First-principles data

Q: What does DFT-r2SCAN give for Sn substituting for Al in YScPt4Al2 (space group P-6m2) (1 in 8)?
A: The substitution energy E_sub is 1.0 eV.

Q: What does HISS give for the (11-20) CaIn2LaPt4 surface (space group P-6m2, #187) (thickness t = 4.6 Å)?
A: The calculated bandgap energy is 0.0 eV.

Task: estimate the DFT-PBEsol result for a neutral silicon vacancy (V_Si) (site 3 of 5) in CSi5 (space group P2/m, #10) (supercell size: 24 atoms).
Answer: density of states within about 0.4 eV of the Fermi energy 0.215 states/eV per atom

Q: What does DFT-r2SCAN give for a neutral oxygen interstitial (O_i) in K4NbO12Ta3 (space group Im-3m, #229) (supercell size: 40 atoms)?
A: The maximum atomic displacement in the host lattice is 0.709 Å.

Q: What does DFT-PBEsol give for In3Ga (space group Fmmm)?
A: The V/N is 24 Å3/atom.

Task: estimate the DFT-r2SCAN result for Ag2S3TeTl2 (space group P1, #1).
Answer: V/N 28 Å3/atom

Q: What does DFT-HSE06 give for a neutral hydrogen interstitial (H_i) in CsO8S2V (space group P-3, #147) (pure-element reservoirs, 36-atom supercell) (remark: doubtful: it includes the strain energy of another functional's geometry)?
A: The energy of formation is 1.2 eV.

Q: What does r2SCAN-L give for SrPdGa2 (space group R-3m)?
A: The density of states within about 0.2 eV of the Fermi energy is 0.796 states/eV per atom and the Fermi velocity averaged over the Fermi surface is 4.541 10⁵ m/s.

Q: What does r2SCAN+D3(BJ) give for MoS3Se3SnW (space group Cm, #8)?
A: The mean interatomic distance between sulfur and its 2 nearest neighbouring atoms is 2.459 Å and the mean interatomic distance between selenium and its 2 nearest neighbouring atoms is 2.572 Å.

Task: estimate the PBEsol+DMFT result for the (110) Ni4Zn surface (space group I4/m, #87) (thickness t = 7.8 Å).
Answer: largest long-lived d-shell local moment in the paramagnetic state 0.519 Bohr magnetons, largest instantaneous d-shell magnetic moment 1.002 Bohr magnetons and quasiparticle mass enhancement 2.513

Task: estimate the SevenNet-0 (machine-learned potential) result for Fe4GaTi5 (space group P4/mmm, #123).
Answer: Hill shear modulus 12.82 GPa, Hill-averaged Young's modulus 37.28 GPa, elastic tensor component C11 203.5 GPa, elastic tensor component C12 121.8 GPa, elastic tensor component C13 106.5 GPa and elastic tensor component C33 148.5 GPa

Task: estimate the rVV10 result for an isolated sheet of O3PdSe (space group C2/m, #12) (1 ML).
Answer: electron affinity χ 4.6 eV

Q: What does DFT-PBEsol give for a neutral silicon vacancy (V_Si) (next to 3 Cu and 3 Ni) in Ca2CuNi3Si2 (space group P3m1, #156) (supercell size: 32 atoms)?
A: The density of states within about 0.4 eV of the Fermi energy is 0.543 states/eV per atom.

Q: What does TASK give for N substituting for O (next to 1 V) in TaV3O10 (space group P-4m2) (10% N)?
A: The M_tot per cell is 1 Bohr magnetons and the maximum local spin moment is 0.715 Bohr magnetons.

Task: estimate the HSEsol result for BiSc3Te2 (space group I4/mmm, #139).
Answer: calculated bandgap energy 0.0 eV

Q: What does rev-vdW-DF2+U give for iron replacing phosphorus (Fe_P) in wurtzite-derived Mg2N3P (1 out of 6)?
A: The calculated largest gap near EF is 1.211 eV and the calculated HOMO-LUMO energy gap ΔEHL is 0.436 eV.
Measurements on undoped Mg2N3P (Cmc21) find an optical gap of 5.0 eV (at an unstated temperature, by diffuse reflectance spectroscopy).